Simulation summary

Compound & Space group & Case & Method & Remark & Result & measured \\
\hline
YPt2Al3 & P6/mmm & - & r2SCAN meta-GGA & - & unit-cell parameter a 5.374 Å; length of lattice vector c 4.183 Å; density 8.889 g/cm^3; mean NN distance 2.687 Å & YPt2Al3 (YPt2Al3 type, Cmmm): density = 8.93 g/cm³ (single crystal, X-ray density, single-crystal XRD) \\
TaVP$_2$ & No. 44 & lattice fixed to that of VMoP$_2$ & optB88-vdW & - & DOS within ~0.2 eV of E$_F$ 0.224 states/eV per atom; mean Fermi velocity ⟨v$_F$⟩ 2.697 10⁵ m/s & - \\
L21 Ag$_2$LaIn & - & - & SCAN+rVV10 & - & ΔH$_f$ -0.43 eV atom⁻¹ & - \\
Pt$_2$Zr$_2$Ca & No. 139 & - & HSE06 hybrid DFT & - & elastic constant C$_{33}$ 146.0 GPa; elastic constant C$_{44}$ 32.86 GPa; Poisson's ratio (Voigt–Reuss–Hill average) 0.341; longitudinal sound velocity v$_l$ (polycrystalline) 4.369 km/s; polycrystalline transverse sound velocity 2.145 km/s; θ$_D$ from the mean sound velocity 252.2 K & - \\
CaAl2P2 & R-3m & - & r2SCAN meta-GGA & - & electron effective mass 0.36 m0 & - \\
tungsten diphosphide (WP$_2$) & No. 12 & - & vdW-DF & - & DOS within ~0.2 eV of E$_F$ 0.298 states/eV per atom & - \\
bismuth sulfoiodide (BiSI) & No. 12 & - & r2SCAN+D4 & doubtful: it includes the strain energy of another functional's geometry & ΔH$_f$ -0.62 eV atom⁻¹ & BiSI (Pnma): formation enthalpy = -121.2 kJ/mol (powder, 298 K, EMF with an ionic-liquid electrolyte) \\
Ni$_2$TaMg & No. 225 & - & r2SCAN meta-GGA & without LO-TO splitting & maximum zone-center phonon frequency (no LO-TO splitting) 327 cm^-1 & - \\
Ca$_4$BaO$_5$ & No. 12 & - & GGA-PBEsol & - & cell volume per atom 15.0 Å3/atom & - \\
Cd2ZnTe3 & P3m1 & - & CHGNet 0.3.0 (machine-learned potential) & - & cell volume per atom 33.9 Å3/atom & - \\
TlIrZrMg & No. 216 & - & r2SCAN meta-GGA & without LO-TO splitting & maximum zone-center phonon frequency (no LO-TO splitting) 278 cm^-1 & - \\
Mn$_2$CaAs$_2$ & No. 164 & - & MS-B86bl & not the ground state & cell volume per atom 22.6 Å3/atom & - \\
CuLu$_3$O$_6$ & No. 2 & - & HSE12 & - & calculated band gap 2.58 eV & - \\
CuIrBa$_2$ & No. 160 & under 2 GPa & optB88-vdW & - & cell volume per atom 32.4 Å3/atom & - \\
Pt$_2$Ru & No. 164 & - & GGA-PBEsol & - & cell volume per atom 14.5 Å3/atom & - \\
Mo$_4$NbZr & No. 164 & - & GGA-PBEsol & - & lowest ω$_{opt}$(Γ) (< 0 if imaginary) 165.9 cm^-1 & - \\
TiSi$_5$C$_6$ & No. 156 & - & DFT-LDA & - & ΔH$_f$ -0.20 eV atom⁻¹ & - \\
YIn2Ga2N5 & Imm2 & - & PET-MAD-S 1.6+D3(BJ) (machine-learned potential) & - & bulk modulus B 150 GPa & - \\
PtSSe & C2/m & - & r2SCAN+rVV10 & without LO-TO splitting & maximum zone-center phonon frequency (no LO-TO splitting) 337 cm^-1 & - \\
Sn$_6$STe$_5$ & No. 164 & under 4 GPa & optB88-vdW & - & cell volume per atom 29.1 Å3/atom & - \\
AgRhHf$_4$ & No. 123 & - & GGA-PBEsol & - & bulk modulus B 140 GPa & - \\
AlInSc$_2$N$_4$ & No. 160 & - & r2SCAN meta-GGA & doubtful & direction-averaged lattice contribution to the thermal conductivity at 300 K 7.501 W m-1 K-1; lattice thermal conductivity κ$_⊥$ (normal to c) at 300 K 8.751 W m-1 K-1; phonon thermal conductivity along the c-axis at 300 K 5.001 W m-1 K-1; κ$_l$,avg (300 K, no isotope scattering) 7.505 W m-1 K-1 & - \\
ZnPtSr$_2$ & No. 160 & - & HSE06 hybrid DFT & - & calculated band gap 0.00 eV & - \\
B31 nickel monosilicide & - & +0.75% [010] uniaxial strain & GGA-PBEsol & - & electron-phonon resistivity at 300 K 8.4 μΩ·cm & NiSi (Pnma): resistivity = 20.3 μΩ cm (bulk material, depends strongly on preparation) \\
GaAlTe2 & P-6m2 & - & vdW-DF2 & - & bulk modulus B 20 GPa & - \\
akimotoite (magnesium metasilicate) & No. 148 & +3% [0001] uniaxial strain & PET-OMAD-S (machine-learned potential) & - & cell volume per atom 9.0 Å3/atom & unstrained MgSiO3 (R-3): volume = 8.75 Å³/atom (diffraction) \\
Hg$_4$TeSe$_3$ & No. 215 & - & optB88-vdW & - & frequency of the highest optical mode at Γ in the computed cell 175.2 cm^-1; ΔE$_{mix}$ vs. F-43m HgTe and F-43m HgSe 6.599 meV/atom & - \\
CuTi$_3$Zr$_3$Se$_2$ & No. 189 & - & r2SCAN meta-GGA & - & DOS within ~0.2 eV of E$_F$ 0.493 states/eV per atom & - \\
ZnN2F2 & C2/m & at 2 GPa & SevenNet-l3i5+D3(BJ) (machine-learned potential) & - & lowest ω$_{opt}$(Γ) (< 0 if imaginary) 43.12 cm^-1 & - \\
AlHfC$_2$ & No. 123 & +2.4% [001] uniaxial strain & r2SCAN meta-GGA & - & cell volume per atom 11.6 Å3/atom & - \\
Mg$_2$Ca$_2$SiGe & No. 26 & lattice fixed to that of Sr$_2$Mg$_2$SiGe & HSE06 hybrid DFT & - & calculated lowest direct bandgap 0.398 eV & - \\
Pd$_3$RhSc$_4$ & No. 123 & - & r2SCAN+SOC & - & ΔH$_f$ -0.97 eV atom⁻¹ & - \\